Calculated properties

Calculations on Li2NdIn (Fm-3m, no. 225) with SCAN (remark: not the ground state) yield a mean atomic volume of 21 Å^3/atom.

Calculations on HfZr2N3 (P-3m1, no. 164) with PBE yield a mean atomic volume of 12 Å^3/atom.

With LDA, we obtain for Tl2LiInCl6 (P-3m1, no. 164) (at 4 GPa) a mean atomic volume of 21 Å^3/atom.

Calculations on TaHf2Si3C6 (P3m1) with PBE (remark: doubtful: the average over energy may be far from the value at the Fermi level itself, and can even change the other way) yield a DOS within ~0.4 eV of E_F of 0.176 states/eV per atom.

Calculations on NaYIr5Ag5 (Cmm2, no. 35) (at 12 GPa) with r2SCAN+SOC yield a DOS within ~0.4 eV of E_F of 0.563 states/eV per atom.

Calculations on In2PAs (P-4m2, no. 115) (at 4 GPa) with PET-OMat-S (machine-learned potential) yield a mean atomic volume of 26 Å^3/atom.

Calculations on Pb2MgSeTe2 (P-3m1, no. 164) with PBE yield an E_form of -0.6 eV per atom.

With PBEsol, we obtain for InBi (Fm-3m, no. 225) a calculated VBM–CBM gap of 0.0 eV.

With PBEsol, we obtain for Ta4InTe4Se4 (F-43m, no. 216) (remark: doubtful: the average over energy may be far from the value at the Fermi level itself, and can even change the other way) a DOS within ~0.4 eV of E_F of 0.595 states/eV per atom.

Calculations on YScN2 (Cm, no. 8) with PBEsol yield an E_form of -1.9 eV per atom.

With PBEsol, we obtain for Ga2AlAsSb2 (Imm2) an a of 4.226 Å, a b lattice parameter of 12.68 Å, a c-axis lattice parameter of 5.970 Å, a density of 5.034 g/cm3 and a mean nearest-neighbour distance of 2.525 Å.

Calculations on MgCdZnO3 (Imm2, no. 44) with PBE (remark: doubtful) yield a total (electronic + ionic) dielectric constant of 10.

Calculations on AuAg3In (R3m, no. 160) (-1.5% biaxial strain in the (0001) plane) with WC (remark: doubtful) yield a DOS within ~0.2 eV of E_F of 0.325 states/eV per atom.

Calculations on NaLaZr2O6 (I-42m, no. 121) with rev-vdW-DF2 (remark: doubtful: it includes the strain energy of another functional's geometry) yield an E_form of -3.4 eV per atom.

With PBE, we obtain for AgMoO3 (Pm-3m, no. 221) (on the lattice of AgNbO3) a largest on-site spin moment of 0.230 μ_B.

With HSE06@PBE, we obtain for Ta2O5 (I4/mmm, no. 139) (at 5 GPa) a calculated lowest direct band-gap energy E_dir of 3.541 eV. When Ta2O5 (Amm2) at ambient pressure is measured, the band gap is 4.0 eV (powder, diffuse reflectance).

Calculations on Sb2S3 (P6_1, no. 169) (at 2 GPa) with PBE0@PBE yield a calculated VBM–CBM gap of 2.1 eV. Measurements on Sb2S3 (antimonite, Pnma) at ambient pressure find a band gap of 1.7 eV.

With RPBE, we obtain for Ta5NbN3 (Cm, no. 8) a calculated VBM–CBM gap of 0.0 eV.

Calculations on W3Mo2Si10 (C2/m, no. 12) (+2% uniaxial strain along [010]) with PBEsol yield a first-shell W bond distance (max.) of 2.622 Å and a mean lateral strain ε_lat of -0.382 %.

Calculations on Cd3HgS3Se (P3m1) with Stillinger-Weber (force field) yield a bulk modulus B_0 of 59 GPa.

With PET-OMat-S+D3(BJ) (machine-learned potential), we obtain for a nanosheet of WMoTe4 (remark: without LO-TO splitting) a maximum zone-center phonon frequency (no LO-TO splitting) of 287 cm-1.

Calculations on anatase TiO2 with PET-OMAD-S (machine-learned potential) yield a lowest optical phonon frequency at Γ (imaginary shown as negative) of 125.1 cm-1.

Calculations on half-Heusler YNiBi (F-43m) with PBEsol yield a lowest optical phonon frequency at Γ (imaginary shown as negative) of 152.9 cm-1.

With PBEsol, we obtain for AlGaN2 (P4/mmm) a Voigt–Reuss–Hill shear modulus of 184.0 GPa, an E_VRH of 442.9 GPa, a C11 of 545.6 GPa, a C12 of 28.25 GPa and a C13 of 173.5 GPa.

With PBE, we obtain for BaTiO3 (C2221) a hole effective mass (harmonic mean over directions) of 1.879 m0.

Calculations on Au2GeS3 (Fdd2, no. 43) with PBEsol yield a density of 7.261 g/cm3, a mean nearest-neighbour distance of 2.306 Å, an a of 7.758 Å, a b lattice parameter of 24.29 Å, a c-axis lattice parameter of 10.93 Å and a shortest distance between gold and a neighbouring atom of 2.303 Å.

With PBE, we obtain for TaMo3N4 (P2/m) (+2.25% uniaxial strain along [001]) a mean atomic volume of 10 Å^3/atom.

Calculations on stishovite (SiO2) (P4_2/mnm, no. 136) (+1.5% uniaxial strain along [110]) with PBEsol yield a mean atomic volume of 8 Å^3/atom. In the lab, unstrained SiO2 (P42/mnm) shows a volume of 7.75 Å³/atom (diffraction).

Calculations on HfPt2Se6 (P-3m1, no. 164) with PBE+D3(BJ) yield a mean atomic volume of 22 Å^3/atom.

With r²SCAN, we obtain for SbTaH8 (Pmmm, no. 47) (remark: doubtful: it includes the strain energy of another functional's geometry) an E_form of 0.3 eV per atom.

With revPBE, we obtain for a nanosheet of WS2 an E_vac − E_VBM of 5.6 eV.

With PBE, we obtain for cubic perovskite YAlO3 (Pm-3m) a mean atomic volume of 10 Å^3/atom. Experiment gives YAlO3 (P63/mmc) a volume of 12.34 Å³/atom (diffraction).